{"formula": "Ga4P3As", "sg": "P3m1", "case": "-1% biaxial strain in the (11-20) plane", "xc": "PBEsol+D3(BJ)", "ΔE vs. the undeformed cell [meV per atom]": 2.346, "direction-averaged in-plane stress σ_ip (positive for tension) [GPa]": -1.825}
{"formula": "NiCu2", "sg": "P-62m", "xc": "PBEsol", "density of states within about 0.2 eV of the Fermi energy [states/eV per atom]": 0.655}
{"formula": "Ba2Zn4AlGaSn2", "sg": "Amm2", "xc": "PET-MAD-S 1.6 (machine-learned potential)", "remark": "without LO-TO splitting", "ω_max(Γ) [cm-1]": 253}
{"formula": "BeZnTe2", "sg": "R3m", "case": "+2.4% biaxial strain in the (0001) plane", "xc": "r2SCAN", "ε_zz (z normal to the (0001) plane) [%]": -1.124}
{"formula": "K", "sg": "Im-3m", "case": "-2% biaxial strain in the (001) plane", "xc": "LDA", "basal-plane ρλ [10⁻¹⁶ Ω m²]": 19.00, "(ρλ)_c [10⁻¹⁶ Ω m²]": 19.03, "ΔE vs. the undeformed cell [meV per atom]": 1.383, "direction-averaged in-plane stress σ_ip (positive for tension) [GPa]": -0.169}
{"formula": "Na2GeN2", "sg": "I4/mmm", "xc": "SOGGA", "average volume per atom [Å^3/atom]": 16}
{"formula": "orthorhombic MgSiN2", "sg": "Pna21", "case": "+0.8% biaxial strain in the (001) plane", "experimental value": "MgSiN2 (Pna21): smallest direct gap = 6.35 eV (film, optical transmittance)", "xc": "r2SCAN", "computed E_g^dir [eV]": 5.080}
{"formula": "CdZn3Se4", "sg": "P-4m2", "case": "-1.5% biaxial strain in the (110) plane", "xc": "r2SCAN", "average volume per atom [Å^3/atom]": 24}
{"formula": "In5Ga2Sb3As4", "sg": "R3m", "case": "-1.2% uniaxial strain along [0001]", "xc": "r2SCAN", "frequency of the lowest Γ-point optical mode (negative values denote imaginary frequencies) [cm-1]": 23.08}
{"formula": "LiLuNiSn", "sg": "F-43m", "case": "-2% biaxial strain in the (001) plane", "xc": "SevenNet-l3i5 (machine-learned potential)", "frequency of the lowest Γ-point optical mode (negative values denote imaginary frequencies) [cm-1]": 108.5}
{"formula": "KLi2F3", "sg": "Immm", "case": "+1.6% biaxial strain in the (010) plane, other dimensions held", "xc": "evGW0@PBEsol", "computed energy gap [eV]": 11.5}
{"formula": "Cu6AuAl", "sg": "P-6m2", "xc": "HISS", "computed energy gap [eV]": 0.0}